First-principles data

compound & space group & case & method & calculated minimum direct band gap [eV] & measured \\
\hline
AgInSe$_{2}$ & - & (11-20) thin film, about 9 Å thick, orientation given in the ordered crystal's axes, with sulfur in place of the outermost selenium & DFT-LDA & 0.548 & - \\
Pb$_{5}$Se$_{2}$Te$_{3}$ & R-3m, no. 166 & (11-20) surface, 4.5 Å slab & r²SCAN+rVV10 & 1.541 & - \\
HfSe2 & R-3m & sheet, 4 layers & HSE12 & 2.506 & bulk HfSe2 (1T, P-3m1): smallest direct gap = 2.02 eV (reflectivity) \\
CoPSe & Pbca, no. 61 & (001) surface, 5.5 Å slab & HSE06 hybrid DFT & 0.784 & - \\